Compound	Space group	Case	Theory	Remark	Result	experimental value
S$_{3}$Sb$_{2}$	-	sheet, -1% in-plane biaxial strain	PBEsol+D3	-	electron affinity 5.04 eV	-
Al$_{2}$As$_{4}$Ga$_{3}$P	R3m	-2% uniaxial strain parallel to [0001]	GFN1-xTB (tight binding)	-	volume 22.5 Å³/atom	-
cubic perovskite AlLaO$_{3}$	-	-	WC	-	theoretical band gap 3.39 eV	AlLaO3 (phase not stated): band gap = 5.8 eV
Mg2ZnO3	Immm	-	GLLB-SC	-	theoretical smallest direct gap 5.845 eV	-
GaInSb$_{2}$	P3m1	-	DFT-PBE	-	volume 33.7 Å³/atom	-
rhombohedral MoS$_{2}$	-	P = 1.5 GPa	PBE+D3(BJ)	-	theoretical smallest direct gap 1.821 eV	-
delafossite CoO$_{2}$Pd	-	-3% uniaxial strain parallel to [1$\bar{1}$00]	DFT-PBEsol	-	theoretical band gap 0.00 eV	unstrained CoO2Pd (R-3m): band gap = 0 eV (a metal, no gap)
IrRu$_{3}$	Pmm2	-	DFT-PBEsol	-	volume 13.5 Å³/atom	-
LiMg	P$\bar{6}$m2	-1.5% equibiaxial strain in (10$\bar{1}$0)	MEAM (force field)	without LO-TO splitting	highest zone-center phonon 246 cm-1	-
AlBP$_{2}$	P$\bar{6}$m2	-	PBE+D3(BJ)	-	volume 19.9 Å³/atom	-
NbO$_{8}$Ti$_{2}$V	Cm	+2% equibiaxial strain in (001)	DFT-PBEsol	-	strain normal to the (001) plane -1.390 %	-
hexagonal FeTe	P63/mmc	started as P63/mmc	DFT (LDA)	-	density of states within about 0.4 eV of the Fermi level 0.992 states/eV per atom; spin polarisation near the Fermi level -20.25 %; largest spin moment on one atom 1.298 μB	FeTe (P4/nmm): ordered moment = 2 μB (for Fe, approximate, slightly off-stoichiometric)